Computed values

GGA-PBE gives CsBiF6 in R-3 (remark: doubtful) a volume of 21.2 Å³ per atom. Measurements on it find a volume of 18.78 Å³/atom (diffraction).
GGA-PBE gives PdCoSi2 in P21/m a volume of 13.4 Å³ per atom.
GFN1-xTB (tight binding) predicts that Ti3SiO8 in C2/m has a volume of 8.9 Å³ per atom.
PET-OMat-S (machine-learned potential) predicts that ZrTa4C5 in C2/m (-2.4% (001) biaxial strain) has a volume of 11.2 Å³ per atom.